According to DFT-PBE, cubic perovskite PbSnO<sub>3</sub> has an average volume per atom of 14.0 Å³ per atom. Experimentally, PbSnO3 (Fd-3m) has a volume of 15.39 Å³/atom (diffraction).
According to DFT-PBEsol, L12 ScAl<sub>3</sub> has a density of electronic states g(E) within roughly 0.2 eV on either side of the Fermi level of 0.314 states/eV per atom and a mean Fermi speed of 7.577 10⁵ m/s.
According to DFT-r2SCAN, tetragonal SrFe<sub>2</sub>ZrO<sub>6</sub> [P4/mmm] has a density of electronic states g(E) within roughly 0.2 eV on either side of the Fermi level of 0.354 states/eV per atom, a spin polarization near the Fermi level of -48.82 % and a highest spin moment of any atom of 2.402 Bohr magnetons.
At the PET-OMAD-S+D3(BJ) (machine-learned potential) level, α-GaPO4 [P3121] shows an average volume per atom of 12.5 Å³ per atom. Experiment gives it a volume of 12.60 Å³/atom (173 K, diffraction).
At the DFT-PBE level, tetragonal Fe<sub>3</sub>PtCo<sub>2</sub> [P4/mmm] shows an average volume per atom of 12.3 Å³ per atom.
According to PBE+D3(BJ), trigonal VSn<sub>3</sub>S<sub>4</sub>Se<sub>4</sub> [P-3m1] has an a-axis length of 3.656 Å, a unit-cell edge length c of 23.23 Å, a crystal density of 5.256 g/cm³ and a mean nearest-neighbour (NN) spacing of 2.588 Å.
At the DFT-PBEsol level, InGaAl2N4 [P3m1] (+1% uniaxial strain along [1-100], other dimensions held) shows a mean nearest-neighbour (NN) spacing of 1.933 Å, a shortest N–neighbor distance in the first coordination shell of 1.874 Å and a maximum distance from N to its first-shell neighbors of 2.187 Å.
At the DFT-HSE06 level, rhombohedral ordered InP<sub>0.5</sub>As<sub>0.5</sub> [R3m] shows a calculated lowest direct band-gap energy E<sub>dir</sub> of 0.595 eV.
At the DFT-r2SCAN level, 2H-CuGaO<sub>2</sub> [P6<sub>3</sub>/mmc] shows an elastic modulus C<sub>33</sub> of 516.3 GPa, an elastic modulus C<sub>44</sub> of 32.52 GPa, a Voigt-Reuss-Hill Poisson ratio ν<sub>VRH</sub> of 0.331, a longitudinal acoustic velocity (polycrystalline average) of 6.466 km s⁻¹, a polycrystalline transverse sound velocity of 3.248 km s⁻¹ and a Debye temperature from elastic constants of 489.3 K.
At the PET-OMAD-S (machine-learned potential) level, a sheet of GaTe shows a lowest zone-centre optic mode frequency (negative when imaginary) of 42.07 cm^-1.
According to PET-OMat-S (machine-learned potential), rhombohedral BiRuTi<sub>2</sub>O<sub>6</sub> [R3] has an average volume per atom of 11.7 Å³ per atom.
According to SevenNet-l3i5 (machine-learned potential), tetragonal PbCdPF [P4/nmm] (remark: doubtful: it includes the strain energy of another functional's geometry) has an E<sub>f</sub> of -0.83 eV/atom.